According to DFT (LDA), the (11-20) facet of CdNiO2 [#156] (4.9 Å thick film) has a magnetic moment per atom of 0.50 μ_B/atom.

At the MACE-MPA-0 (machine-learned potential) level, Sn2GeSiO8 [C2] shows a cell volume per atom of 18.2 Å^3/atom.

According to DFT-PBEsol, ordered Hf0.5Ti0.5C [#123] has an electronic density of states near the Fermi level (within about 0.4 eV) of 0.155 states/eV per atom.

At the DFT-PBEsol level, a neutral Al-on-Ga antisite (Al(Ga)) (6-fold site) in ordered In0.5GaAl0.5O3 [#8] (supercell of 30 atoms) shows a calculated widest band gap in the vicinity of the Fermi level of 1.907 eV and a calculated HOMO-LUMO gap of 1.907 eV.

According to rev-vdW-DF2, a two-dimensional crystal of MoO3-II [#11] (1 layer thick) has an enthalpy of formation of -2.05 eV per atom.

According to TPSS, YInAl4N6 [#8] has an electron band mass of 0.28 m0.

According to DFT (LDA), the (110) surface of WGeSi [I4mm] (11.5 Å film) (remark: doubtful: it includes the strain energy of another functional's geometry) has a surface energy of 2.39 J/m2.

According to HSE06@PBE, Cd3SeTe2 [#119] has a calculated widest band gap in the vicinity of the Fermi level of 1.398 eV and a calculated HOMO-LUMO gap of 1.398 eV.

According to MACE-MPA-0 (machine-learned potential), B at the C position (B(C)) (site 4 of 6) in NbSi5C6 [#156] (1 out of 24) has a substitutional energy of 1.74 eV.

According to DFT-r2SCAN, a neutral missing S atom (V(S)) (site 3 of 3) in a sheet of SnPt2S3Se3 (supercell of 27 atoms) (remark: doubtful) has an electron affinity of 4.50 eV.

Measurements on undoped BiSI (Pnma) find a band gap of 1.5 eV (powder, room-temperature diffuse reflectance). At the r²SCAN+rVV10 level, a neutral Bi-on-S antisite (Bi(S)) in demicheleite-(I) (BiSI) [#62] (supercell of 24 atoms) shows a calculated widest band gap in the vicinity of the Fermi level of 0.851 eV and a calculated HOMO-LUMO gap of 0.181 eV.

According to PBEsol+D3(BJ), ordered In0.5Ga0.5P0.25Sb0.375As0.375 [#5] has a calculated band gap Eg of 0.00 eV.

At the DFT-PBE level, the (110) facet of Heusler MnNi2Sb (8.4 Å thick film) shows an electronic density of states near the Fermi level (within about 0.2 eV) of 0.634 states/eV per atom, a spin polarization near EF of -9.04 % and a max. atomic spin moment ms of 3.834 Bohr magnetons.

At the PW91 level, W2MoSi4Ge2 [#5] shows an enthalpy of formation of -0.13 eV per atom.

According to DFT-PBE, a (010) thin film of ZrSi (thickness of about 10 Å, with substitution of the outermost Zr by Pd) has a mean nearest-neighbour distance of 2.523 Å, a separation of the outermost nuclei along the surface normal of 7.660 Å and a nearest-neighbour distance from a substitution site to the rest of the slab of 2.411 Å.

At the TPSS level, the (110) facet of tetragonal SiS2 [#122] (13.4 Å thick film) (remark: doubtful: it includes the strain energy of another functional's geometry) shows a surface energy of 0.54 J/m2.